DFT results

[PBEsol] Sc₃PdNi₂ (space group P4/mmm): E_f = -0.63 eV atom⁻¹
[OFR2] orthorhombic PtSi (space group Pnma): E_f = -0.66 eV atom⁻¹; vs experimental value: formation enthalpy -120 kJ/mol (298.15 K)
[PET-OMat-S (machine-learned potential)] NaSr₄B₃N₆ (space group Im3̄m): E_f = -1.12 eV atom⁻¹
[TPSS] CaScGe₂ (space group Amm2): E_f = -0.72 eV atom⁻¹